GW (G0W0 from HSE06) predicts that kyanite (Al2SiO5) (under uniaxial strain of +1.5% in the [010] direction) has a calculated band gap of 9.13 eV. Measurements on unstrained Al2SiO5 (kyanite, P-1) find a band gap of 9.4 eV (300 K, normal-incidence specular reflectance).
PBEsol+DMFT gives Cr2MnGeSe6 (R3) a calculated band gap of 0.00 eV.
r2SCAN+rVV10 gives SnGeSeTe (Pm) (under biaxial strain of +3% in the (001) plane) a calculated band gap of 0.88 eV.
r2SCAN gives GaAlLi2K4P4 (I222) (pressurized to 6 GPa) a calculated band gap of 2.25 eV.
HSE06 predicts that Nb3B4 (Immm) has a calculated band gap of 0.00 eV. Experimentally, it has a band gap of 0 eV (metallic, no gap).
vdW-DF-cx predicts that WMo3Ni4S16 (C2) has a calculated band gap of 0.00 eV.
DD-RSH-CAM gives trirutile Ta2MgO6 (under uniaxial strain of -1.5% in the [110] direction) a calculated band gap of 5.49 eV. Experiment gives unstrained Ta2MgO6 (P42/mnm) a band gap of 4.28 eV (absorption edge in optical transmission).
r2SCAN gives AuLa (Pnma) a calculated band gap of 0.00 eV.